Calculated properties

[DFT (PBEsol)] Mn-Co compound MnCo₃ [P4/mmm]: volume per atom = 11 Å³/atom
[PET-MAD-S 1.6 (machine-learned potential)] Zr3Nb3C2N4 [P4mm], +3% biaxial strain in the (001) plane: volume per atom = 12 Å³/atom
[DFT (PBE)] yttrium chromium germanide (YCr₂Ge) [Ama2]: volume per atom = 17 Å³/atom
[vdW-DF-cx] sodium nickel oxide (Na₂NiO₂) [P2₁/m]: volume per atom = 12 Å³/atom [experiment: Na2NiO2 (Cmc21): volume = 11.84 Å³/atom (diffraction)]
[DFT (PBEsol)] nickel oxide (NiO) [R3̄m], +3% equibiaxial strain in (112̄0): volume per atom = 9 Å³/atom [experiment: unstrained NiO (Fm-3m): volume = 9.12 Å³/atom (diffraction)]
[PET-MAD-S 1.6+D3(BJ) (machine-learned potential)] Ga₄S₂SeTe [P3m1], +1.6% equibiaxial strain in (0001): volume per atom = 25 Å³/atom
[DFT (PBE)] lanthanum zinc boride (LaZn₂B) [P6₂22]: volume per atom = 19 Å³/atom
[r2SCAN meta-GGA] Cd2Zn3S4Se [R3m], at 0.5 GPa: volume per atom = 22 Å³/atom
[r2SCAN meta-GGA] As₂In₃Sb [P3m1]: volume per atom = 31 Å³/atom
[r2SCAN meta-GGA] brannerite-type O₆ThTi₂: volume per atom = 13 Å³/atom [experiment: volume = 12.84 Å³/atom (diffraction)]
[MACE-MPA-0 (machine-learned potential)] Sr2Mn2O5 [Pbam], +0.75% biaxial strain in the (010) plane (remark: not the ground state): volume per atom = 13 Å³/atom [experiment: unstrained Sr2Mn2O5 (Pbam): volume = 12.58 Å³/atom (diffraction)]
[PET-OMat-S (machine-learned potential)] As₂Ga₄NP [P4̄2m]: volume per atom = 20 Å³/atom
[SevenNet-0 (machine-learned potential)] ruthenium iron oxide (RuFeO₃) [R3m]: volume per atom = 13 Å³/atom
[DFT (PBEsol)] strontium zirconium tin oxide (Sr₂ZrSnO₆) [Fm3̄m]: volume per atom = 14 Å³/atom
[DFT-LDA] NaNbSSe [P6̄m2], uniaxial strain ε = -2.25% along [0001]: volume per atom = 18 Å³/atom
[r²SCAN+D3(BJ)] Mo₂SSe₃ [Pmn2₁], -2.4% equibiaxial strain in (001): volume per atom = 19 Å³/atom
[DFT (PBEsol)] B₃CCr₃V [Amm2], -1.6% equibiaxial strain in (001): volume per atom = 8 Å³/atom
[rev-vdW-DF2] S₄SbTa [P6̄m2]: volume per atom = 21 Å³/atom
[DFT (PBEsol)] Ni-Au-Sn compound Ni₃Au₃Sn₂ [R3̄m]: volume per atom = 16 Å³/atom
[SevenNet-l3i5 (machine-learned potential)] CrGe2S3 [Immm], -1.2% uniaxial strain along [001] (remark: doubtful: it relaxed to a cell whose proportions differ from the given one's by over 8%): volume per atom = 18 Å³/atom
[MACE-MPA-0 (machine-learned potential)] titanium tungsten molybdenum silicide (Ti₂WMoSi₄) [Pmm2], +1.5% equibiaxial strain in (001) (remark: doubtful: it relaxed to a cell whose proportions differ from the given one's by over 8%): volume per atom = 15 Å³/atom
[DFT (PBEsol)] cadmium hafnium zirconium oxide (Cd₂HfZrO₆) [P4/mmm]: volume per atom = 14 Å³/atom
[DFT (PBEsol)] gallium aluminum oxide (GaAlO₃) [Cm], +1.5% equibiaxial strain in (001): volume per atom = 10 Å³/atom
[MACE-MPA-0 (machine-learned potential)] indium tantalum oxide (InTaO₄) [P4̄m2], P = 2 GPa: volume per atom = 11 Å³/atom [experiment: InTaO4 (P2/c) at ambient pressure: volume = 11.98 Å³/atom (diffraction)]
[PET-MAD-S 1.6 (machine-learned potential)] indium aluminum nitride (InAlN₂) [P3m1], P = 5 GPa: volume per atom = 13 Å³/atom
[r2SCAN meta-GGA] Ti-Mo compound TiMo₇ [C2/m], uniaxial strain ε = -3% along [001]: volume per atom = 15 Å³/atom
[rVV10] PbSnBr4 [P4/nmm]: volume per atom = 31 Å³/atom
[GFN1-xTB (tight binding)] 21R-CSi, +0.5% equibiaxial strain in (112̄0): volume per atom = 11 Å³/atom [experiment: unstrained CSi (P3m1): volume = 10.34 Å³/atom (diffraction)]
[DFT (PBEsol)] FeHO₂ [Pmn2₁], +1.6% equibiaxial strain in (001): volume per atom = 7 Å³/atom [experiment: unstrained FeHO2 (Cmc21): volume = 9.32 Å³/atom (diffraction)]
[vdW-DF2] zinc iodide (ZnI₂) [R3̄m]: volume per atom = 36 Å³/atom
[DFT (PBEsol)] γ′-AlNi3 [Pm-3m]: volume per atom = 11 Å³/atom
[DFT-LDA] AsFGe₂ [Pmn2₁]: volume per atom = 19 Å³/atom